First-principles data

calciotantite (CaTa₄O₁₁) by r²SCAN -> unit-cell edge length a 6.222 Å, lattice parameter c 12.287 Å; vs experiment: a = 6.23, c = 12.22 Å (calciotantite)
rock salt calcium sulphide (space group Fm3̄m, no. 225) by OFR2 -> unit-cell edge length a 5.638 Å; vs experiment: a = 5.69 Å (cubic)
szomolnokite (FeSO4·H2O) (space group C2/c) by r²SCAN -> elastic stiffness constant C66 29.8 GPa
BiMn2O5 (space group Pbam) by RPBE -> cell volume per atom 12.2 Å³/atom; vs experiment: volume = 11.59 Å³/atom (diffraction)
BaSm₂CuO₅ (space group Pnma, no. 62), at the r2SCAN-D3 optimized geometry by HSE06 (remark: on the structure from r²SCAN+D3, of the electrons alone, at long wavelengths) -> real part of the refractive index 2.08, optical birefringence 0.0650
kesterite-type CZGS by RPBE -> enthalpy of formation -0.41 eV atom⁻¹
LiSrAl₃N₄ (strontium lithium aluminum nitride) (space group P1̄, no. 2) by LAK -> calculated smallest valence-to-conduction band separation at the same k-point 3.74 eV
cubic BaF2 (space group Fm-3m) by AM05 -> cell volume per atom 19.6 Å³/atom; vs experiment: volume = 19.86 Å³/atom (diffraction)